DFT results

At the HSE06 level, ZrTi<sub>2</sub>N<sub>4</sub> (zirconium titanium nitride) (space group Pnma) shows a calculated smallest direct gap of 1.50 eV, a calculated SOC-corrected band gap of 1.45 eV, a crystallographic density D<sub>x</sub> of 5.41 g/cc and an E<sub>hull</sub> (compound itself excluded from the hull) of 87 meV per atom.

According to PBE0, In<sub>2</sub>SiO<sub>5</sub> (space group Pnnm) has a calculated smallest direct gap of 4.76 eV, a calculated SOC-corrected band gap of 4.61 eV, a crystallographic density D<sub>x</sub> of 4.90 g/cc and an E<sub>hull</sub> (compound itself excluded from the hull) of 53 meV per atom.

At the HSE06+D3 level, BiIn<sub>3</sub>S<sub>4</sub> (bismuth indium sulfide) (space group Cc) shows a calculated smallest direct gap of 1.29 eV, a crystallographic density D<sub>x</sub> of 5.83 g/cc and an E<sub>hull</sub> (compound itself excluded from the hull) of 118 meV per atom.

According to HSE06, ZnSnN2 (space group P3m1) has a calculated smallest direct gap of 1.98 eV.

According to r2SCANh, Bi<sub>2</sub>O<sub>5</sub>Te (space group Aem2) has a calculated smallest direct gap of 3.39 eV, a calculated SOC-corrected band gap of 3.27 eV, a crystallographic density D<sub>x</sub> of 7.79 g/cc and an E<sub>hull</sub> (compound itself excluded from the hull) of -46 meV per atom. Experimentally, it has a band gap of 3.21 eV and a density of 7.78 g/cm³ (smirnite, specific gravity).

According to HSE06, Ba2Sn3O8 (space group P63mc) has a calculated smallest direct gap of 3.81 eV.

At the HSE06 level, orthorhombic antiperovskite Ba<sub>3</sub>GeO shows a calculated smallest direct gap of 0.64 eV. In the lab, it shows an optical gap of 0.58 eV (at an unstated temperature, by diffuse reflectance, on a polycrystal).

At the HSE06 level, NiMgGe<sub>2</sub>O<sub>6</sub> (space group R3) shows a calculated smallest direct gap of 5.26 eV, a crystallographic density D<sub>x</sub> of 5.59 g/cc and an E<sub>hull</sub> (compound itself excluded from the hull) of 16 meV per atom.